First-principles data

| crystal | symmetry | case | theory | remark | result | lab value |
|---|---|---|---|---|---|---|
| ScMn2B6 | Immm, no. 71 | opposite spins on successive (110) layers | r2SCAN meta-GGA | - | calculated band gap 0.00 eV | - |
| LiAs3O8 | C2/m, no. 12 | (001) plane strained biaxially by +3%, remaining dimensions unchanged | G0W0+BSE | - | binding energy of the lowest direct exciton 0.622 eV; energy of the lowest bright exciton 3.497 eV; refractive index at 589 nm with excitons 1.848 | - |
| Sc2H2FBr3 | P3m1, no. 156 | - | r2SCAN+D3(BJ) | doubtful: two programs disagree under rev-vdW-DF2 | hole mass (harmonic mean over directions) 1.484 m_e | - |
| Na5PO4Te | P4/nmm, no. 129 | - | r2SCAN+D4 | - | calculated smallest direct gap 3.375 eV | - |
| CaAgCl4 | I4/mcm, no. 140 | - | optB88-vdW | - | formation energy -1.70 eV per atom | - |
| In2Si2O7 (indium pyrosilicate) | P21/m, no. 11 | +0.75% [100] uniaxial strain | DFT (PBEsol) | doubtful | hole mass (harmonic mean over directions) 3.769 m_e | - |
| CsAsO2 | P3121 | - | HSE06 hybrid DFT | - | volume 23.1 Å³ per atom | - |
| beta-molybdenum monoboride | - | biaxial ε∥ = +0.5%, (100) plane | r2SCAN meta-GGA | - | volume 10.4 Å³ per atom | unstrained MoB (I41/amd): volume = 10.23 Å³/atom (diffraction) |
| In4SeS2 | R-3m, no. 166 | lattice parameters set to Bi4SeS2 values | optB86b-vdW | - | density of states within about 0.2 eV of the Fermi level 0.331 states/eV per atom | - |
| ordered Bi2S0.5Te2.5 | Cm, no. 8 | - | rev-vdW-DF2 | - | hole mass (harmonic mean over directions) 0.122 m_e | - |
| B4N2PAs | Pmm2 | - | N12-SX | - | calculated smallest direct gap 1.395 eV | - |
| Mg2RhAl3 | R-3m, no. 166 | 10 GPa | DFT (PBEsol) | - | bulk modulus 138 GPa | - |
| HgN3 (mercury(I) azide) | P21/c, no. 14 | - | HSE06+D3 | - | calculated smallest direct gap 3.624 eV | - |
| Mn4PdPt | Amm2, no. 38 | - | DFT (PBEsol) | doubtful | calculated band gap 0.00 eV | - |
| TaTi7N4 | P3m1, no. 156 | - | DFT-LDA | - | density of states within about 0.4 eV of the Fermi level 0.745 states/eV per atom | - |
| Fe2MnNi | Fm-3m, no. 225 | lattice parameters set to Fe2MnPt values | rVV10 | - | density of states within about 0.2 eV of the Fermi level 1.326 states/eV per atom; mean Fermi velocity 1.587 10⁵ m/s; spin polarisation near the Fermi level -37.26 %; largest spin moment on one atom 2.762 μB | - |
| L10 CoPt | P4/mmm | +1.5% biaxial strain in the (001) plane | DFT-LDA | - | mean in-plane stress, positive in tension 5.585 GPa | - |
| Mg2LuWO6 | C2/m, no. 12 | - | DFT (PBEsol) | - | density 7.204 g/cm³; mean distance to the nearest neighbour 1.997 Å; lattice constant a 9.330 Å; lattice constant b 5.700 Å; lattice constant c 5.226 Å; β of the conventional cell 123.4 ° | - |
| CaCdOS | P63mc, no. 186 | - | r2SCAN meta-GGA | - | electron effective mass 0.29 electron masses | - |
| MgCdCu3Al | P63mc | - | HSE12 | - | volume 15.0 Å³ per atom | - |
| GaAl3BP5 | R3m, no. 160 | biaxial ε∥ = -1%, (10-10) plane | r2SCAN meta-GGA | - | calculated band gap 1.23 eV | - |
| Sr3SnS4 | Pm-3m, no. 221 | - | r2SCAN meta-GGA | - | electron effective mass 0.13 electron masses | - |
| Ca2CdO3 | Immm, no. 71 | - | r2SCAN meta-GGA | - | elastic Debye temperature 521.5 K | - |
| ordered Ti2PtSi1.5Ge0.5 | Amm2, no. 38 | - | MACE-MPA-0 (machine-learned potential) | without LO-TO splitting | highest zone-center phonon 356 cm⁻¹ | - |